Formula	Space group	Functional	Volume [Å³/atom]	measured
2H-SiC	P63mc	GGA-PBE	10.5	volume 10.34 Å³/atom (diffraction)